Simulation summary

We ran PET-OMat-S (machine-learned potential) on Nb2PtAg3 in Pmm2 and found that its cell volume per atom is 17 Å³ per atom.
We ran N12 on Si5Ge2Sn3 in Imm2 and found that its cell volume per atom is 24 Å³ per atom.
We ran r2SCAN+D3(BJ) on CN6O in Pnma (at 2 GPa) and found that its cell volume per atom is 12 Å³ per atom. In experiments on CN6O (Pnma) at ambient pressure, the volume is 13.58 Å³/atom (150 K, diffraction).
When Fe4CoIn2 in R-3m is calculated with GGA-PBEsol, the cell volume per atom is 13 Å³ per atom.
When Cs2RbAuF6 in Fm-3m is calculated with r²SCAN, the cell volume per atom is 21 Å³ per atom.
We ran GFN1-xTB (tight binding) on SnGe2Si2 in Imm2 (+3% uniaxial strain parallel to [100]) and found that its cell volume per atom is 25 Å³ per atom.
When SnTiBr6 in C2/m is calculated with PET-OMat-S+D3(BJ) (machine-learned potential), the cell volume per atom is 31 Å³ per atom.
When Mo3Ru4Ti in I4/mmm is calculated with r²SCAN, the cell volume per atom is 15 Å³ per atom.
When Ba2SrMgTe4 in P2/m is calculated with LDA, the cell volume per atom is 35 Å³ per atom.
We ran r2SCAN+D3(BJ) on CH2P4 in P1 and found that its cell volume per atom is 19 Å³ per atom.
When Ag12Bi3Sn in P4/mmm is calculated with GGA-PBEsol, the cell volume per atom is 19 Å³ per atom.
When CoPtNi2Al4 in P4mm is calculated with SevenNet-0 (machine-learned potential), the cell volume per atom is 13 Å³ per atom.